1. orthorhombic Zn3STe2 [Cmc21]: Stillinger-Weber (force field) V/N 25 Å^3/atom
2. orthorhombic Sc2SnN3 [Immm]: PET-OMAD-S (machine-learned potential) V/N 12 Å^3/atom
3. rhombohedral Sn5Pb4Si [R3m]: HSE V/N 36 Å^3/atom
4. orthorhombic Si7C [Pmm2], -2.4% uniaxial strain along [100]: vdW-DF2 V/N 18 Å^3/atom
5. orthorhombic Sr3PbSe4 [Pmmm]: HSE V/N 31 Å^3/atom
6. orthorhombic LaCu2ZnHg [F222]: PET-OMat-S (machine-learned potential) V/N 20 Å^3/atom
7. BaPtSn3 [I4mm]: SevenNet-0 (machine-learned potential) V/N 28 Å^3/atom
8. Zn2SO [P-4m2]: WC V/N 15 Å^3/atom
9. orthorhombic CsAuPbTe2 [Cmme]: GGA-PBEsol V/N 38 Å^3/atom
10. orthorhombic GeSi2 [Imma]: r²SCAN V/N 21 Å^3/atom
11. ZnSiO3 [Pm-3m]: SCAN V/N 9 Å^3/atom; vs observed: ZnSiO3 (C2/c): volume 11.05 Å³/atom (diffraction)
12. RbAgO2 [C2/c]: r2SCAN+D3(BJ) V/N 21 Å^3/atom
13. MoP [P-6m2], +2.4% uniaxial strain along [1-100]: PET-MAD-S 1.6 (machine-learned potential) V/N 15 Å^3/atom; vs observed: unstrained MoP (P-6m2): volume 14.35 Å³/atom (diffraction)
14. BaPbSe3 [C2/m]: HSEsol V/N 33 Å^3/atom
15. tetragonal Cd4PbS5 [I4/mmm]: HSE V/N 22 Å^3/atom
16. monoclinic Ba2LaLuPd4P4 [C2/m]: HISS V/N 22 Å^3/atom
17. monoclinic InGa2NSb2 [Cm]: r²SCAN V/N 23 Å^3/atom
18. C40 chromium disilicide, at 5 GPa: GGA-PBEsol V/N 11 Å^3/atom; vs observed: CrSi2 (P6422) at ambient pressure: volume 12.02 Å³/atom (diffraction)
19. tetragonal CaZrGa [P4/nmm]: PET-MAD-S 1.6 (machine-learned potential) V/N 26 Å^3/atom
20. tetragonal WMoRh2 [P4/mmm]: r²SCAN V/N 15 Å^3/atom
21. monoclinic Sc2InGa3N6 [Pm]: SevenNet-l3i5 (machine-learned potential) V/N 11 Å^3/atom
22. Cd2HgSSe2 [P1]: r²SCAN V/N 28 Å^3/atom
23. orthorhombic Al2S2BrI [Pmm2]: HSE06+D3 V/N 25 Å^3/atom
24. orthorhombic yttrium orthoaluminate (YAlO3) [Imma]: HSE V/N 10 Å^3/atom; vs observed: YAlO3 (P63/mmc): volume 12.34 Å³/atom (diffraction)